Simulation summary

Compound, Space group, Case, Method, Remark, Result, measured
monoclinic Cd4HgZnS6, "Cm, #8", -, SevenNet-0 (machine-learned potential), -, lowest optical-branch frequency at the BZ center (negative for an imaginary mode) 28.67 cm⁻¹, -
Ti3Nb, I4/mmm, -, PET-OMAD-S (machine-learned potential), -, cell volume per atom 16.8 Å³ per atom, -
2H-CuInO2, P63/mmc, -, PBEsol, -, lowest optical-branch frequency at the BZ center (negative for an imaginary mode) 36.91 cm⁻¹, -
CaFeSi2O6, C2/c, -0.75% uniaxial strain along [001], r2SCAN, -, calculated bandgap energy 0.00 eV, -
AgTa2Sb3, P-4m2, -, PET-OMat-S (machine-learned potential), -, single-crystal elastic constant C44 65.48 GPa, -
tetragonal Fe2PCl, "P4mm, #99", -, PBE, doubtful: it includes the strain energy of another functional's geometry, ΔEf -0.05 eV per atom, -
monoclinic LiZnGa2, "P2/m, #10", constrained to the LiCdGa2 lattice, LDA, -, N(E) within ~0.4 eV of EF 0.362 states/eV per atom, -
TiFeCoNi, Pmm2, -, r2SCAN, doubtful, magnetic moment per atom 0.93 μ_B/atom, -
trigonal W2Mo, "P-3m1, #164", under biaxial strain of +0.75% in the (0001) plane, WC, -, N(E) within ~0.2 eV of EF 0.505 states/eV per atom; mean magnitude of the group velocity on the Fermi surface 7.780 10⁵ m/s, -
PbSrSn2O6, Fm-3m, -, PBE, -, Voigt–Reuss–Hill shear modulus 85.08 GPa; VRH Young's modulus 213.8 GPa; single-crystal elastic constant C11 270.8 GPa; single-crystal elastic constant C12 84.39 GPa; single-crystal elastic constant C44 80.06 GPa, -
rhombohedral Zr5Al2C3, "R-3m, #166", under biaxial strain of -0.5% in the (0001) plane, PBEsol, -, cell volume per atom 16.1 Å³ per atom, -
hexagonal MnTe, "P6_3/mmc, #194", -, SevenNet-0 (machine-learned potential), -, cell volume per atom 23.7 Å³ per atom, MnTe (Fm-3m): volume 26.73 Å³/atom (diffraction)
orthorhombic Na9Sn4, "Cmcm, #63", -, PBE, -, cell volume per atom 28.8 Å³ per atom, volume 28.99 Å³/atom (diffraction)
tetragonal TaVSe5, "I4mm, #107", -, optB86b-vdW, doubtful: it includes the strain energy of another functional's geometry, ΔEf -0.10 eV per atom, -
tetragonal Fe9PtPd2, "P4/mmm, #123", under biaxial strain of +1% in the (001) plane, rev-vdW-DF2, -, N(E) within ~0.4 eV of EF 1.184 states/eV per atom; electron spin polarization in an energy window around EF -44.89 %; largest local spin magnetic moment μ_spin 2.678 μ_B, -
Li2ZrTeO6, R3, -, PBE, -, cell volume per atom 11.0 Å³ per atom, volume 10.69 Å³/atom (diffraction)
Be3ZnO3Se, Pm, +1.5% uniaxial strain along [100], SevenNet-0+D3(BJ) (machine-learned potential), -, E_strained − E_unstrained 0.640 meV/atom; uniaxial tensile stress (negative in compression) 1.195 GPa, -
Th2S3-type Ti2O3, Pnma, -, PBE, doubtful: the gap is so narrow that the bands may be crossed or inverted, calculated bandgap energy 0.12 eV, "Ti2O3 (corundum, R-3c): band gap 0.2 eV (optical conductivity)"
rhombohedral MgZnSn2O6, "R3, #146", -, SevenNet-0 (machine-learned potential), -, single-crystal elastic constant C44 38.57 GPa; Hill-averaged Poisson ratio 0.340; longitudinal wave speed cL in a polycrystal 5.961 km s⁻¹; isotropic aggregate VS 2.932 km s⁻¹; Debye temperature ΘD from the average sound velocity 430.2 K, -
monoclinic HfZrSiGe, "Pm, #6", -, PBEsol, -, N(E) within ~0.2 eV of EF 0.296 states/eV per atom, -
TaS2, -, sheet, r2SCAN, -, work function 6.06 eV, -
zinc-blende CdS, F-43m, -, PBE+D3(BJ), -, Voigt–Reuss–Hill shear modulus 15.72 GPa; VRH Young's modulus 43.33 GPa; single-crystal elastic constant C11 70.40 GPa; single-crystal elastic constant C12 53.77 GPa; single-crystal elastic constant C44 24.05 GPa, "CdS (P63mc): shear modulus 15 GPa; CdS (hexagonal, P63mc): Young's modulus 42 GPa (293 K, polycrystal average from single-crystal data)"
CuAu-ordered GaP0.5As0.5, -, uniaxial [001] strain of +1%, PBEsol, doubtful, ⟨ε∞⟩ 12.34, -
trigonal In3Ga2AlSb6, "P3m1, #156", -, revTPSS, doubtful: it includes the strain energy of another functional's geometry, ΔEf -0.03 eV per atom, -
cubic Pd, "Fm-3m, #225", -, LAK, -, single-crystal elastic constant C44 45.76 GPa, "C44 71.37 GPa (single crystal, 293 K, ultrasonic)"
tetragonal Hf2SnSiO8, "I-4m2, #119", -, SevenNet-0 (machine-learned potential), -, single-crystal elastic constant C44 38.69 GPa; Hill-averaged Poisson ratio 0.357; longitudinal wave speed cL in a polycrystal 6.214 km s⁻¹; isotropic aggregate VS 2.927 km s⁻¹; Debye temperature ΘD from the average sound velocity 426.4 K, -
WB4, Immm, +1.5% biaxial strain in the (001) plane, MACE-MPA-0 (machine-learned potential), -, E_strained − E_unstrained 4.850 meV/atom; average in-plane stress (σxx + σyy)/2 (tensile > 0) 5.985 GPa, -
gamma-MoC, "P-6m2, #187", -, WC, -, N(E) within ~0.2 eV of EF 0.216 states/eV per atom; mean magnitude of the group velocity on the Fermi surface 5.527 10⁵ m/s, -
monoclinic Nb2O5, "P2/m, #10", -, r2SCAN, doubtful: it includes the strain energy of another functional's geometry, total energy with respect to the Pmmn structure 19.66 meV/atom, -
monoclinic ordered Sn0.5Ge0.5Te, "C2/m, #12", -, PBE, -, cell volume per atom 30.2 Å³ per atom, -
tetragonal ordered Sc0.5Al0.5N, "P4/mmm, #123", under biaxial strain of -1.6% in the (110) plane, WC, -, directionally averaged hole effective mass (harmonic mean) 0.265 m_e, -
InSbSeTe2, -, "2D slab, constrained to the BiSbSeTe2 lattice", HSE03, doubtful, E_vac − E_CBM 4.41 eV, -